{"formula": "CrBO4", "sg": "#82", "xc": "r²SCAN", "theoretical Eg [eV]": 0.45}
{"formula": "(100) Na2Fe2OSe2 surface", "sg": "#139", "case": "8.0 Å thick film", "xc": "HSE12s", "remark": "doubtful", "theoretical Eg [eV]": 1.36}
{"formula": "CsCl-type VTc", "xc": "r²SCAN+SOC", "theoretical Eg [eV]": 0.00}
{"formula": "Ga2Te5 (digallium pentatelluride)", "sg": "#36", "case": "isolated sheet, 2 monolayers", "xc": "HSE06+D3", "theoretical Eg [eV]": 1.39, "expt.": "Ga2Te5 (I4/m): smallest direct gap 1.36 eV (film, optical absorption corrected for scattering)"}
{"formula": "(110) YHf4Ru5 surface", "sg": "#123", "case": "6.9 Å thick film", "xc": "LDA", "theoretical Eg [eV]": 0.00}
{"formula": "Sc3Zr2Co2", "sg": "#12", "xc": "HSE06", "theoretical Eg [eV]": 0.00}
{"formula": "NbO2 (niobium dioxide)", "sg": "#62", "xc": "HSE06", "theoretical Eg [eV]": 0.00, "expt.": "NbO2 (I41/a): band gap 0.88 eV"}
{"formula": "Mg4PdBi", "case": "(001) thin film, slab thickness of about 10 Å, indexed in the ordered cell, Mg atoms nearest the surface replaced with Zn", "xc": "HSE06", "theoretical Eg [eV]": 0.00}